Computed values

formula; symmetry; system; observed; theory; remark; result
MnVAsSb; P3m1; -; -; SevenNet-l3i5 (machine-learned potential); -; ΔEf -0.14 eV/atom
HfCo3B2; P6/mmm; -; volume = 10.27 Å³/atom (diffraction); GGA-PBE; -; volume per atom 10.2 Å3/atom
KLiTa2O6; R3; uniaxial [0001] strain of +3%, laterally clamped; -; GGA-PBEsol; -; "hole effective mass (harmonic mean over directions) 1.704 m0; E_strain 6.622 meV atom⁻¹; uniaxial stress (tension positive) 5.907 GPa"
Al3As2Sb; P3m1; biaxial ε∥ = -1%, (0001) plane; -; r²SCAN; -; frequency of the lowest Γ-point optical mode (negative values denote imaginary frequencies) 39.28 cm⁻¹
TiO2; P3121; -; TiO2 (tetragonal (γ)): formation enthalpy = -944 kJ/mol, or -3.26 eV/atom (298 K); LDA; -; ΔEf -3.23 eV/atom
RbK5Cl6; C2/m; -; -; PBE+D3; -; volume per atom 33.7 Å3/atom
BaSrFeBiO6; F-43m; at 4 GPa; -; MACE-MPA-0 (machine-learned potential); not the ground state; volume per atom 13.9 Å3/atom
CaTe; P63/mmc; -; CaTe (B1, Fm-3m): density = 4.33 g/cm³; GGA-PBEsol; -; "volumetric mass density 4.417 g cm⁻³; average nearest-neighbor distance 3.161 angstrom; a 4.391 angstrom; lattice parameter c 7.553 angstrom; average distance from the Ca site to its 8 nearest neighbors 3.315 angstrom"